With PBEsol, we obtain for monoclinic HfN₂OZr (Cm) a volume of 11.8 Å3/atom. With CHGNet 0.3.0+D3(BJ) (machine-learned potential), we obtain for rhombohedral GaS (R-3m) a volume of 20.7 Å3/atom. Experimentally, GaS (P63/mmc) has a volume of 21.57 Å³/atom (diffraction). With PET-MAD-S 1.6 (machine-learned potential), we obtain for orthorhombic CdHgSe₂ (Pmn2₁) a volume of 29.3 Å3/atom. With PBE, we obtain for orthorhombic HfN₂Ti (Pmmn) a volume of 10.7 Å3/atom. With MACE-MPA-0+D3(BJ) (machine-learned potential), we obtain for Ba3ZrTi2O9 (P-3m1) a volume of 13.6 Å3/atom. Calculations on monoclinic C₃GeSi₅Sn (Cm) with PBE yield a volume of 14.6 Å3/atom. With rev-vdW-DF2, we obtain for ScFeCl6 (R3) a volume of 23.9 Å3/atom. With PBEsol, we obtain for monoclinic NbSi₆TaTi (P2) a volume of 14.2 Å3/atom. Calculations on orthorhombic Li₂NaO₂Rb (Pmn2₁) with PBEsol yield a volume of 15.7 Å3/atom. Calculations on zinc-blende CdTe (F-43m) with Stillinger-Weber (force field) yield a volume of 34.4 Å3/atom. In experiments on CdTe (F-43m), the volume is 34.01 Å³/atom (diffraction). Calculations on Ti3GaO6 (R3) with PBEsol yield a volume of 10.2 Å3/atom. Calculations on MnCoAlSi (F-43m) with PBEsol yield a volume of 10.9 Å3/atom. Calculations on orthorhombic TaW (Cmmm) with EAM (force field) yield a volume of 16.8 Å3/atom. Calculations on monoclinic CdPb₅Te₆ (C2/m) with GFN1-xTB (tight binding) yield a volume of 30.2 Å3/atom. With SevenNet-l3i5 (machine-learned potential), we obtain for orthorhombic PtSi (Pnma) a volume of 15.4 Å3/atom. Experiment gives it a volume of 14.79 Å³/atom (diffraction). With PBEsol, we obtain for half-Heusler GePtTi (F-43m) a volume of 17.3 Å3/atom. With r²SCAN+D3(BJ), we obtain for NbW3Se8 (Pmm2) a volume of 20.8 Å3/atom. With PBE, we obtain for orthorhombic As₃GaIn₂ (Imm2) a volume of 27.9 Å3/atom. With MACE-MPA-0 (machine-learned potential), we obtain for monoclinic GeSi₃Ti₂ (C2) a volume of 14.5 Å3/atom. Calculations on rhombohedral Bi₈PdPt₃ (R-3) with MACE-MPA-0 (machine-learned potential) yield a volume of 26.6 Å3/atom. Calculations on L12-ordered AgAu₃ with WC yield a volume of 17.0 Å3/atom. Calculations on tetragonal AsKMg (P4/nmm) with PBEsol yield a volume of 26.4 Å3/atom. With SevenNet-0 (machine-learned potential), we obtain for GaAl3N4 (R-3m) a volume of 8.6 Å3/atom. With MACE-MPA-0 (machine-learned potential), we obtain for orthorhombic GeSi₅W₃ (Fmm2) a volume of 13.8 Å3/atom.